{"formula": "rock-salt TiC (001) surface", "case": "8.6 Å thin film", "xc": "r2SCAN+rVV10", "workfunction [eV]": 4.53, "experimental value": "work function = 3.8 eV ((001) face, experiment quoted from Oshima et al.)"}
{"formula": "SrIn2", "case": "thin (10-10)-oriented layer, about 9 Å thick, with magnesium in place of the outermost indium", "xc": "GGA-PBE", "remark": "doubtful", "DOS near EF (about ±0.2 eV) [states/eV per atom]": 0.740}
{"formula": "SnGeS4", "sg": "P3m1", "case": "Sb_Sn, sublattice concentration 1/4", "xc": "PBE+D3(BJ)", "energy of substitution [eV]": 0.93}
{"formula": "scheelite HfGeO4", "case": "neutral Vac_O, 24-atom supercell, referenced to the pure elements", "xc": "MACE-MPA-0 (machine-learned potential)", "ΔEf [eV]": 4.21}
{"formula": "As2S3", "case": "neutral Vac_As (site 3 of 4) in a sheet, supercell size: 20 atoms, chemical potential limit: S-rich", "xc": "GGA-PBE", "remark": "doubtful: it includes the strain energy of another functional's geometry", "ΔEf [eV]": 1.03}
{"formula": "In2Al5GaAs8", "sg": "Imm2", "xc": "AM05", "remark": "doubtful: it includes the strain energy of another functional's geometry", "energy relative to the composition-weighted average of InGa3As4 and InAl3As4 in their Amm2 forms [meV/atom]": 1.093}
{"formula": "SrCaO2", "sg": "P-6m2", "case": "(11-20) surface, 8.5 Å film", "xc": "MACE-MPA-0 (machine-learned potential)", "specific surface energy [J/m^2]": 1.09}
{"formula": "Pt3In7", "sg": "Im-3m", "case": "Hg_In (4-fold site), 7.14% Hg substitution", "xc": "GGA-PBEsol", "lattice constant a [Å]": 9.452, "average bond length at the dopant site (4 nearest neighbors) [Å]": 2.828, "ΔV/V (per-atom volumes) [%]": 0.072}
{"formula": "Si4O7N", "sg": "P1", "case": "close pair", "xc": "GGA-PBE", "minimum N–N separation [Å]": 2.594}
{"formula": "Ti2Cl3Br3", "case": "Pb_Ti in a sheet, sublattice concentration 1/8", "xc": "RPBE", "total magnetic moment per cell [Bohr magnetons]": 5.998, "maximum site-projected spin moment [Bohr magnetons]": 0.780}
{"formula": "K2Au3 (100) surface", "sg": "Immm", "case": "4.8 Å thin film", "xc": "PET-MAD-S 1.6 (machine-learned potential)", "specific surface energy [J/m^2]": 0.42}
{"formula": "InSb (010) surface", "sg": "Pmmn", "case": "9.1 Å thin film", "xc": "optB86b-vdW", "workfunction [eV]": 4.64, "experimental value": "InSb (zinc blende, F-43m): work function = 4.77 eV"}
{"formula": "Hf5S9Se", "sg": "P3m1", "case": "neutral Se_S (site 9 of 9), 45-atom supercell, referenced to the pure elements", "xc": "PBE+D3(BJ)", "ΔEf [eV]": 0.57}
{"formula": "MoSn2S6", "sg": "C2/m", "case": "isolated sheet, 1 monolayer", "xc": "vdW-DF", "net spin moment [μB/atom]": 0.11}
{"formula": "Ga5AlN6", "sg": "P3m1", "case": "Cd_Ga (site 5 of 5), sublattice concentration 1/20", "xc": "r²SCAN", "energy of substitution [eV]": 4.11}
{"formula": "HfSnO4", "sg": "Cmmm", "case": "neutral Li interstitial, 24-atom cell, from the pure elements", "xc": "MACE-MPA-0 (machine-learned potential)", "ΔEf [eV]": -0.99}
{"formula": "Cd2SSe (11-20) surface", "sg": "R3m", "case": "6.4 Å thin film", "xc": "GGA-PBE", "valence band maximum below the vacuum level [eV]": 5.76}
{"formula": "GeSiO4", "sg": "C222_1", "case": "neutral Li_i, 24 atoms per supercell", "xc": "GGA-PBEsol", "maximum host-atom displacement [Å]": 0.216}
{"formula": "Cs2ClI", "sg": "R-3m", "case": "neutral I_Cl, 28-atom supercell, referenced to the pure elements", "xc": "GGA-PBE", "remark": "doubtful: it includes the strain energy of another functional's geometry", "ΔEf [eV]": 1.19}
{"formula": "NaLaTe2", "sg": "R-3m", "case": "(10-10) surface, 7.9 Å film", "xc": "HSE06@PBE", "calculated smallest valence-to-conduction band gap at the same k-point [eV]": 2.726}
{"formula": "Hf3ZrO8", "sg": "P1", "case": "neutral O vacancy (site 2 of 8), 24-atom cell", "xc": "GGA-PBE", "calculated largest energy gap near the Fermi level [eV]": 2.557, "calculated HOMO-LUMO gap [eV]": 1.113}
{"formula": "SnSi5", "sg": "Imm2", "xc": "r²SCAN", "lattice constant a [Å]": 3.968, "unit-cell edge length b [Å]": 11.91, "c-axis length [Å]": 5.635}
{"formula": "Zr3CN2", "sg": "P-3m1", "xc": "r²SCAN", "DOS near EF (about ±0.4 eV) [states/eV per atom]": 0.267}
{"formula": "Si2CGe", "sg": "P3m1", "case": "neutral Ge_Si (4-fold site), 36-atom supercell, referenced to the pure elements", "xc": "r2SCAN+D3(BJ)", "remark": "doubtful: it includes the strain energy of another functional's geometry", "ΔEf [eV]": 0.56}